Computed values

| Crystal | Space group | System | Functional | Remark | Result | experiment |
|---|---|---|---|---|---|---|
| chromium vanadium oxide CrVO₃ | R-3 | - | r²SCAN | - | formation enthalpy -2.5 eV per atom | - |
| Ce₂OsIr₃ intermetallic | P6₃/mmc | - | GGA-PBE | - | density ρ 15.72 g/cm3; ΔE vs. competing phases 32 meV per atom; cohesive energy (E_coh) 7.14 eV per atom; density of states at the Fermi energy 1.85 per eV per atom | - |
| VNS4 | P-1 | - | r²SCAN+rVV10 | - | formation enthalpy -0.5 eV per atom | - |
| Mg2I2O9 | P1 | - | r²SCAN | - | formation enthalpy -1.0 eV per atom | - |
| ordered Cs₀.₄Li₀.₆I | Immm | - | r²SCAN+rVV10 | - | density ρ 3.89 g/cm3; ΔE vs. competing phases 74 meV per atom; cohesive energy (E_coh) 2.84 eV per atom | - |
| manganese titanium oxide Mn₃Ti₂O₈ | C2/m | - | r²SCAN | - | magnetic moment per atom 0.0 μB per atom | - |
| lithium molybdate (Li₂MoO₄) | C2 | - | r²SCAN | - | theoretical minimum direct band gap 4.63 eV | - |
| MnFeO₄H | Pc | - | r²SCAN+rVV10 | - | volume 8 A^3/atom | - |
| CrBe₂O₄H | P-3m1 | - | r²SCAN+rVV10 | - | density ρ 3.73 g/cm3; ΔE vs. competing phases 42 meV per atom; cohesive energy (E_coh) 5.62 eV per atom | - |
| KP3O8 | P-3 | - | HSE | - | theoretical band gap 7.3 eV | - |
| rhenium tetrachloride (ReCl₄) | P2/c | - | r²SCAN+rVV10 | - | maximum magnetic moment on an individual atom 1.63 μB; saturation magnetisation μ_0M_s 0.00 T; ferromagnetic stabilization energy relative to the lowest competing magnetic order -15.3 meV per magnetic atom | - |
| Ca(OH)2 | Cm | - | r²SCAN+D3 | - | volume 10 A^3/atom | Ca(OH)2 (P-3m1): volume = 10.96 Å³/atom (diffraction) |
| GdNi3Be2 | P6/mmm | - | r²SCAN | - | magnetic moment per atom 1.2 μB per atom | - |
| barium cobalt oxide Ba₅Co₅O₁₄ | C2 | - | r²SCAN+U | - | density ρ 6.06 g/cm3 | - |
| ordered FeSe₀.₅S₁.₅ | Pm | - | r²SCAN | - | formation enthalpy -0.4 eV per atom | - |
| Cs₂PoO₃ | P6₃ | - | r²SCAN | - | magnetic moment per atom 0.0 μB per atom | - |
| beta-lithium orthotantalate | C2/c | - | DD-r²SCANH with spin-orbit coupling | - | theoretical band gap 7.7 eV | smallest direct gap = 4.85 eV (diffuse reflectance) |
| Li₂Fe₂S₂O₈F₃ | P1 | - | r²SCAN+U | - | theoretical minimum direct band gap 2.24 eV | - |
| potassium strontium chromium fluoride KSrCrF₆ | R3 | - | r²SCAN+U | the magnetic order is undecided | maximum magnetic moment on an individual atom 2.41 μB; saturation magnetisation μ_0M_s 0.23 T; ferromagnetic stabilization energy relative to the lowest competing magnetic order -0.2 meV per magnetic atom | - |
| HoZn₃ intermetallic | Cmcm | spin-paired calculation | r²SCAN | - | formation enthalpy -0.4 eV per atom | - |
| cubic rubidium magnesium hydride | - | - | r²SCAN | - | G 33.4 GPa; tensile modulus 77 GPa | - |
| calcium nickel germanide CaNi₄Ge₃ | P4/mmm | - | r²SCAN | - | density ρ 6.81 g/cm3; ΔE vs. competing phases 56 meV per atom; cohesive energy (E_coh) 4.43 eV per atom; density of states at the Fermi energy 0.61 per eV per atom | - |
| Sr2Mn2BiAs3 | Imm2 | - | HSE | - | maximum magnetic moment on an individual atom 4.25 μB; saturation magnetisation μ_0M_s 0.00 T; ferromagnetic stabilization energy relative to the lowest competing magnetic order -328 meV per magnetic atom | - |
| LaMnNi4 | Cmmm | - | r²SCAN | - | magnetic moment per atom 0.8 μB per atom | - |
| lithium cadmium indium telluride LiCd₂InTe₄ | I-42m | - | HSE | - | theoretical minimum direct band gap 1.93 eV; density ρ 5.16 g/cm3; ΔE vs. competing phases 0 meV per atom | - |
| pyrochlore sodium antimonate | - | - | GGA-PBE | - | density ρ 4.56 g/cm3; ΔE vs. competing phases 56 meV per atom; cohesive energy (E_coh) 4.16 eV per atom | NaSbO3 (brizziite, R-3): density = 4.95 g/cm³ (calculated from X-ray cell) |
| NaMnBi intermetallic | P4/nmm | - | HSE | - | theoretical band gap 1.1 eV | - |
| cesium thallium nickel oxide Cs₂TlNiO₄ | Cmc2₁ | - | r²SCAN+U | - | magnetic moment per atom 0.0 μB per atom | - |
| tetradymite-type Bi2Te2Se | R-3m | - | r²SCAN+rVV10 | - | volume 33 A^3/atom | - |
| Rb4BaAs2 | Pnma | - | a learned potential, harmonic, on a structure that the potential relaxed and DFT didn't | - | minimum optical mode frequency at Γ from a machine-learning force field (MLFF, imaginary modes negative) 15 1/cm; highest zone-centre mode wavenumber from an ML force field neglecting LO/TO splitting 144 1/cm; MLIP-predicted frequency of the softest cell-doubling mode (negative for an unstable mode) -10 1/cm; wavenumber of the largest imaginary mode from a machine-learned force field (written as negative, 0 if absent) -10 1/cm; maximum phonon frequency (machine-learning potential) 145 1/cm | - |
| Bi₂SeS₂ | Pnma | - | HSE | - | theoretical band gap 1.6 eV | - |
| lithium iron fluoride LiFeF₄ | P2₁2₁2 | - | r²SCAN+U | - | density ρ 3.54 g/cm3 | - |